{"compound": "monoclinic CuAl2Cl8", "space_group": "P2_1/c, No. 14", "method": "r2SCAN+U+rVV10", "volume per atom [A^3/atom]": 25, "lab value": "volume = 26.95 Å³/atom (293 K, diffraction)"}